First-principles data

MnSO4 [C2/c] | HSE06+BSE (remark: not the ground state) | lowest direct exciton binding energy: 1.288 eV | 589 nm reflectivity: 6.120 % | refractive index n (λ = 589 nm): 1.657
ScSnIO6 [P312] | r²SCAN | volumetric mass density: 5.785 g/cm³ | a-axis lattice constant: 5.352 Å | c: 4.473 Å | average Sn-site bond length (6 nearest neighbors): 2.103 Å
RbAg2TlSe2 [P-3m1] | r²SCAN | direction-averaged hole mass mh (harmonic mean): 0.529 m_e | arithmetic mean of the Voigt and Reuss shear moduli: 16.24 GPa | aggregate Young's modulus Y (VRH): 42.13 GPa | C11: 75.58 GPa | C12: 40.01 GPa
NiCu2Mn2O6 [R3] | B1WC | maximum site-projected spin moment: 2.992 Bohr magnetons
Co6BSn2 [P-62m] | vdW-DF-cx | magnetic moment: 0.6 μB per atom
CuMn2InS4 [I-42m] | GGA-PBEsol | E_f: -0.5 eV/atom
Cs6BiSbSe6 [R3m] | r²SCAN | E_onset (α = 10 μm⁻¹): 2.770 eV | 589 nm reflectivity: 17.51 % | refractive index n (λ = 589 nm): 2.439 | k at 589 nm: 0.003 | refractive index n (λ = 193 nm): 1.843 | k at 193 nm: 1.329
ordered Mg0.25Hg0.75Se0.75Te0.25 [P3m1], (11-20) in-plane biaxial strain of +1.5% | PET-MAD-S 1.6+D3(BJ) (machine-learned potential) | atomic volume: 30 Å³ per atom
Ni7PtAl4 [Pm] | HSE | E_f: -0.6 eV/atom
SnPd2Cu [P4/mmm] | DFT-LDA | density of states within about 0.2 eV of the Fermi energy: 0.368 states/eV per atom | ⟨vF⟩: 7.269 10⁵ m/s | arithmetic mean of the Voigt and Reuss shear moduli: 56.85 GPa | aggregate Young's modulus Y (VRH): 154.6 GPa | C11: 234.3 GPa | C12: 150.8 GPa
Mn3Pd4 [C2/m] | HSE (remark: not the ground state) | calculated Eg: 0.0 eV
tetragonal Cu3AsS4, at 3 GPa | HSE | calculated minimum direct energy gap: 1.052 eV; vs experiment: Cu3AsS4 (I-42m) at ambient pressure: band gap 1.2 eV